* AgNCO [No. 11], phosphorus-on-oxygen substitution, 1 in 8: r2SCAN+D3(BJ) lattice constant a 3.799 Å, lattice constant b 5.870 Å, lattice constant c 5.718 Å, mean distance from the doped site to its nearest neighbour 1.662 Å, change in volume per atom 2.382 %
* Nb5Cu [No. 123], (110) facet, 7.0 Å film: r2SCAN+SOC density of states within about 0.2 eV of the Fermi level 1.134 states/eV per atom
* Mg2AuIn [P4/mmm], Ge substituting for In, 1 in 8: N12 (remark: doubtful: it includes the strain energy of another functional's geometry) substitution energy 0.25 eV
* GeSi6C [No. 160], (11-20) facet, 3.7 Å film: LDA electron affinity 4.62 eV
* TiIr [No. 63], (010) facet, 8.2 Å film: HSE work function 4.50 eV
* BaPt4B4 [No. 87], (001) facet, 5.3 Å film: r²SCAN density of states within about 0.2 eV of the Fermi level 0.470 states/eV per atom
* Re3SnS4Te4 [R3m], Se substituting for S (next to 3 Re), 1 in 16: vdW-DF2 (remark: doubtful: it includes the strain energy of another functional's geometry) substitution energy 0.55 eV
* La4Pd4ZnSn3 [Pm]: HSE density of states within about 0.4 eV of the Fermi level 0.443 states/eV per atom, energy of mixing from LaPdZn and LaPdSn in the Pnma structure 4.983 meV/atom
* RaAs2O6 [No. 162], (11-20) facet, 9.9 Å film: HISS+SOC electron affinity 2.83 eV
* AgZn7Ga4 [No. 164], neutral vacant zinc site (site 2 of 4), 48-atom cell: r²SCAN density of states within about 0.4 eV of the Fermi level 0.313 states/eV per atom
* Mg2YCu9 [No. 166], gold-on-copper substitution (site 1 of 3), 11.1% Au: GGA-PBEsol density of states within about 0.4 eV of the Fermi level 0.439 states/eV per atom
* SrCaSn [No. 216], (110) facet, 16.3 Å film: HSE electron affinity 2.63 eV
* MnO2 [Fd-3m], neutral Mn vacancy, 24-atom cell: r2SCAN+rVV10 (remark: not the ground state) net spin moment of the cell 17 μB, largest spin moment on one atom 2.656 μB
* Sn3TeSeS2 [No. 2]: PET-OMat-S (machine-learned potential) bulk modulus 21 GPa
* PdPtSb2 [No. 164], (10-10) facet, 7.1 Å film: HSE (remark: doubtful: it includes the strain energy of another functional's geometry) surface energy 0.77 J/m2
* Ge2Si5C5 [No. 156]: vdW-DF-cx density of states within about 0.4 eV of the Fermi level 0.109 states/eV per atom
* Ba4Ir3RhSb4F4 [No. 121]: r²SCAN volume 22.7 Å³/atom
* MgV4GaC2 [No. 187]: PET-OMAD-S (machine-learned potential) (remark: without LO-TO splitting) highest zone-center phonon frequency 711 cm-1
* IrCu2Al3 [No. 123], neutral aluminum on the iridium site, 24-atom cell: r²SCAN density of states within about 0.4 eV of the Fermi level 0.249 states/eV per atom
* MgBe2Se3 [No. 9], (010) facet, 5.8 Å film: HSE electron affinity 2.93 eV
* FeSbSe [P21/c], (010) surface, 12.1 Å film: HISS ionization energy 4.99 eV
* TaNbO5 [No. 6], neutral lithium at an interstitial site, 28-atom cell: revTPSS calculated widest gap near the Fermi level 1.981 eV, calculated gap between filled and empty levels 0.000 eV
* ScIn4N5 [No. 8], neutral vacant indium site (site 4 of 4), 30-atom cell: HSE calculated widest gap near the Fermi level 0.601 eV, calculated gap between filled and empty levels 0.367 eV, net spin moment of the cell 3 μB, largest spin moment on one atom 0.750 μB
* Cs3RbAu4O4 [No. 44]: HSE volume 26.9 Å³/atom
* AgAlS2 [Pna21], (100) surface, 9.9 Å film: LDA (remark: doubtful: it includes the strain energy of another functional's geometry) surface energy 0.59 J/m2
* TlHgCl3 [No. 62]: HISS calculated band gap 4.08 eV; vs expt.: band gap 2.74 eV (single crystal, 292 K, optical absorption edge)
* PdZn5 [P-62m], neutral Zn vacancy (next to 2 Pd and 10 Zn), 36-atom cell: r²SCAN density of states within about 0.4 eV of the Fermi level 0.263 states/eV per atom
* Y2Cu2Ga [No. 12], neutral yttrium self-interstitial, 35-atom cell: GGA-PBEsol density of states within about 0.4 eV of the Fermi level 0.754 states/eV per atom
* Mg5Ni [No. 123], (110) facet, 8.8 Å film: r²SCAN surface energy 0.94 J/m2
* Heusler Co2MnGa [No. 225], bismuth-on-manganese substitution, 1 in 8: r²SCAN density of states within about 0.4 eV of the Fermi level 0.729 states/eV per atom, spin polarisation near the Fermi level 1.26 %, net spin moment of the cell 34.45 μB, largest spin moment on one atom 3.206 μB
* Pt4CoZn3 [No. 69]: r²SCAN net magnetic moment 0.30 μB/atom
* In2GaAl3Sb6 [Pm], Ge substituting for Sb (site 4 of 6), 1 in 24: LDA (remark: doubtful: it includes the strain energy of another functional's geometry) substitution energy 0.70 eV